DFT results

V8CrW3 [C2/m] by r2SCAN → longitudinal wave velocity of the polycrystalline aggregate 5.554 km/s, aggregate shear-wave velocity VS 2.498 km/s, Debye temperature ΘD from the average sound velocity 349.9 K
SrSb2SnO6 [R3] by GW (G0W0@r²SCAN) → calculated minimum direct band gap 4.659 eV
Bi₃InSe₆ [R3m, no. 160] by PET-OMAD-S+D3(BJ) (machine-learned potential) (remark: without LO-TO splitting) → ω_max(Γ) 194 cm^-1
Cs₂CaS₂O₈ [R3̄m, no. 166] by MACE-MPA-0 (machine-learned potential) → elastic stiffness coefficient c44 13.85 GPa, Hill-averaged Poisson ratio 0.384, longitudinal wave velocity of the polycrystalline aggregate 3.404 km/s, aggregate shear-wave velocity VS 1.477 km/s, Debye temperature ΘD from the average sound velocity 194.8 K
Ca₂CuSnN [P4/mmm, no. 123] by r2SCAN → density 4.611 g cm⁻³, mean distance to the closest neighbouring atom 2.416 Å, lattice constant a 5.169 Å, c lattice constant 3.726 Å, mean Cu-site bond distance (CN = 2) 1.863 Å
Ag₂HgI₄ [P4̄2m, no. 111] by r2SCAN → wavenumber of the lowest-lying optical phonon at the Brillouin zone centre (negative if imaginary) 22.63 cm^-1, relative permittivity εr (electronic contribution, averaged over directions) 4.973, static refractive index n(0) averaged over directions 2.230
PbBrI [C2/m, no. 12] by DD-RSH-CAM → calculated bandgap energy 3.6 eV
MgHfF₆ [Fm3̄m, no. 225] by HISS → calculated bandgap energy 10.9 eV
Pb6S3SeTe2 [C2/m] by PET-OMat-S (machine-learned potential) → wavenumber of the lowest-lying optical phonon at the Brillouin zone centre (negative if imaginary) -26.58 cm^-1
MnAu₄ [C2/m, no. 12] by SevenNet-l3i5 (machine-learned potential) (remark: not the ground state) → V/N 17 Å3/atom
Sr₃ZnO [Pm3̄m, no. 221], with the lattice vectors of Ca₃ZnO by rMS-RPBEl → density of states within about 0.2 eV of the Fermi energy 0.906 states/eV per atom
half-Heusler ZrRhBi, under biaxial strain of +2% in the (001) plane by LDA → calculated bandgap energy 0.7 eV
SnIn₄S₇ [P3̄m1, no. 164], with the lattice vectors of SnIn₄Se₇ by HSE06 → calculated bandgap energy 0.6 eV
Al3Ni2 [Cmmm] by RPA@r²SCAN (remark: doubtful: it includes the strain energy of another functional's geometry) → formation energy from the elements -0.5 eV per atom; vs measured: Al3Ni2 (P-3m1): formation enthalpy -282.42 kJ/mol, or -0.58542 eV/atom (298 K)
Ir₄NiAu [P4/mmm, no. 123] by r²SCAN+rVV10 → V/N 14 Å3/atom
MoAlSi [P3₂12, no. 153] by rSCAN → calculated bandgap energy 0.0 eV
1T-PdSe₂ [P3̄m1, no. 164], 10 GPa by HSE06 → calculated bandgap energy 0.0 eV; vs measured: PdSe2 (layered pentagonal, Pbca) at ambient pressure: band gap 0.5 eV (optical transmission and reflection)
NiAs-type MgSe [P6₃/mmc, no. 194], under biaxial strain of +1.5% in the (0001) plane by r2SCAN → relative change in the (0001) interplanar spacing -0.533 %
SrCdAsI [R3̄m, no. 166], with the lattice vectors of SrZnAsI by HISS → calculated minimum direct band gap 2.347 eV
Ga₅N₂As₂Sb [R3m, no. 160], under biaxial strain of +1% in the (0001) plane by HSE12s → V/N 19 Å3/atom
CuInBr₄ [I4̄, no. 82] by PET-OMAD-S+D3(BJ) (machine-learned potential) → formation energy from the elements -0.8 eV per atom
Hf₄Al₂CF [P3̄m1, no. 164] by HISS+SOC → density of states within about 0.2 eV of the Fermi energy 0.314 states/eV per atom
TiZrGe₂Si₂ [F222, no. 22] by PET-MAD-S 1.6 (machine-learned potential) → bulk elastic modulus 112 GPa
In3B2P4Sb [R3m] by HSE06 → formation energy from the elements 0.1 eV per atom